DFT results

| crystal | space group | system | functional | remark | result | experiment |
|---|---|---|---|---|---|---|
| Ca2PbSnF8 | P4mm | - | HSE06@PBE | - | calculated E_g (direct) 4.322 eV | - |
| TiMo2SnS8 | C2/m | - | MACE-MPA-0 (machine-learned potential) | - | ΔE_f -0.67 eV/atom | - |
| CdZnSSe | Pmm2 | - | PBE | - | average electron effective mass 0.10 m0 | - |
| Cd4SeTe3 | P3m1 | +1% biaxial strain in the (0001) plane | PW91 | - | m_h* (harmonic average over directions) 0.137 m0 | - |
| Co2SiO4 | Fd-3m | - | PBE | doubtful: the average over energy may be far from the value at the Fermi level itself, and can even change the other way | N(E) within ~0.4 eV of E_F 0.577 states/eV per atom | - |
| NiAg | Cmmm | - | PBEsol | doubtful | N(E) within ~0.2 eV of E_F 1.014 states/eV per atom; spin polarisation near the Fermi level -41.76 % | - |
| B1-MoN | - | - | PBEsol | - | V/N 9.9 Å3/atom | MoN (P63mc): volume = 10.01 Å³/atom (diffraction) |
| Ca2OTe | R-3m | - | LDA | doubtful | average electron effective mass 0.28 m0 | - |
| Si6Ge5Sn | Cm | +4.5% shear strain between [010] and [100] | GFN1-xTB (tight binding) | - | strain-induced change in total energy 4.146 meV atom⁻¹; shear stress τ 1.241 GPa | - |
| Ca2BiTaO6 | I4/m | - | SevenNet-0 (machine-learned potential) | - | V/N 14.4 Å3/atom | - |
| CuGaAsCl | I212121 | at 4 GPa | PBE | - | average electron effective mass 0.11 m0 | - |
| LaHg | Pm-3m | using the LaZn cell parameters | LDA | - | N(E) within ~0.2 eV of E_F 1.107 states/eV per atom; average electron speed at the Fermi level 4.663 10⁵ m/s | - |
| Sc8InGaAl2N12 | P-1 | -3% (001) biaxial strain | PBE | - | maximum first-shell bond length around gallium 2.169 Å; out-of-plane strain ε_⊥ for the (001) orientation 1.291 % | - |
| SiO2 | P6422 | +1.6% biaxial strain in the (0001) plane | PET-MAD-S 1.6 (machine-learned potential) | - | strain-induced change in total energy 3.108 meV atom⁻¹; ⟨σ_∥⟩ (tension positive) 2.288 GPa | - |
| KFeZr2O6 | Amm2 | - | PBEsol | not the ground state; doubtful | average electron effective mass 4.36 m0 | - |
| Zn2SeTe | P-4m2 | - | PBE | without LO-TO splitting | highest Γ-point phonon frequency 184 1/cm | - |